## La2Pd2Te in P4/mbm
r²SCAN results
remark: doubtful: it includes the strain energy of another functional's geometry
formation energy: -1.14 eV per atom

## (010) Ba2Sr3Pd surface in No. 71, 11.9-Å-thick slab
HSE results
work function: 2.46 eV

## MgScRhPt in No. 111
r²SCAN results
lattice constant a: 6.448 Å
lattice constant c: 6.168 Å
density: 9.514 g/cm³
mean distance to the nearest neighbour: 2.737 Å
mean distance from Sc to its 14 nearest neighbours: 2.936 Å

## MoInO4 in Cmmm, (010) surface, 13.6 Å film
GGA-PBEsol results
remark: doubtful: the cell isn't fully relaxed
net magnetic moment: 0.14 μB per atom

## Au3TaS4 in No. 215
PET-OMat-S (machine-learned potential) results
bulk modulus: 36 GPa

## Ra2ZnBi2 in Ibam
GGA-PBEsol results
lattice constant a: 7.428 Å
lattice constant b: 14.62 Å
lattice constant c: 7.179 Å
density: 7.968 g/cm³
mean distance to the nearest neighbour: 3.093 Å
shortest distance between two atoms: 2.850 Å

## Cd3HgMg4S2Se6 in No. 8
GGA-PBEsol results
hole mass (harmonic mean over directions): 0.304 m_e
energy of mixing from Cd2Mg2SSe3 and Hg2Mg2SSe3 in the P3m1 structure: -2.441 meV/atom

## B20 MnSi in No. 198
PET-OMat-S (machine-learned potential) results
volume: 11.6 Å³ per atom
observed: volume 11.82 Å³/atom (diffraction)

## (100) WMo surface in No. 129, 4.4-Å-thick slab
N12 results
remark: doubtful: it includes the strain energy of another functional's geometry
surface energy: 3.18 J/m²

## HfZr3S4Se4 in No. 1, substitutional bismuth on the sulfur site (site 2 of 4), 1 out of 8
rev-vdW-DF2 results
theoretical gap between filled and empty levels: 0.000 eV

## Sc2GeSe in No. 166
r²SCAN-L results
theoretical band gap: 0.00 eV

## Ca2La3Sn3 in No. 193, neutral hydrogen interstitial, cell size N_atoms = 32
GGA-PBEsol results
density of states within about 0.4 eV of the Fermi level: 0.552 states/eV per atom

## Ba3Zn2NiO6 in No. 5
r²SCAN+rVV10 results
hole mass (harmonic mean over directions): 2.181 m_e
largest spin moment on one atom: 1.552 μB
energy of mixing from BaZnO2 and BaNiO2 in the P3121 structure: 7.939 meV/atom

## CoNi2Cu in I-4m2, neutral Ni vacancy (site 1 of 2), 36-atom cell, from the pure elements
r²SCAN results
formation energy: 1.45 eV

## BaSr3S4 in No. 65
HSE results
theoretical widest gap near the Fermi level: 3.318 eV
theoretical gap between filled and empty levels: 3.318 eV

## (010) Cs2Tl3Cl5 surface in No. 12, 4.6-Å-thick slab
GGA-PBEsol results
electron affinity: 1.22 eV

## MnCo4Ru in Amm2
GGA-PBEsol results
remark: doubtful
mean distance from Co to its 12 nearest neighbours: 2.465 Å

## (100) Sr2IrO3 surface in No. 71, 7.3-Å-thick slab
HSE results
remark: doubtful: it includes the strain energy of another functional's geometry
surface energy: 1.11 J/m²

## (110) Ag5Cu surface in No. 123, 4.0-Å-thick slab
HSE results
work function: 4.40 eV

## (010) Ti2AgAl3 surface in No. 65, 6.2-Å-thick slab
GGA-PBEsol results
theoretical band gap: 0.00 eV

## La6Ir2PtNi in No. 146, neutral iridium vacancy (next to 6 La and 1 Ni), cell size N_atoms = 30
GGA-PBEsol results
density of states within about 0.4 eV of the Fermi level: 0.879 states/eV per atom

## CrCoAl5 in No. 123, neutral chromium vacancy, cell size N_atoms = 28
GGA-PBEsol results
density of states within about 0.4 eV of the Fermi level: 0.445 states/eV per atom
spin polarisation near the Fermi level: 7.12 %
net spin moment of the cell: 6.491 μB
largest spin moment on one atom: 2.337 μB

## KGaSb4 in No. 62, neutral antimony vacancy (site 3 of 4), cell size N_atoms = 48
HSE results
theoretical gap between filled and empty levels: 0.000 eV

## NpPd5Al2 in No. 139
r²SCAN+SOC results
remark: not the ground state
density of states within about 0.4 eV of the Fermi level: 0.435 states/eV per atom
largest spin moment on one atom: 3.404 μB
largest orbital moment on one atom, in size: 1.998 μB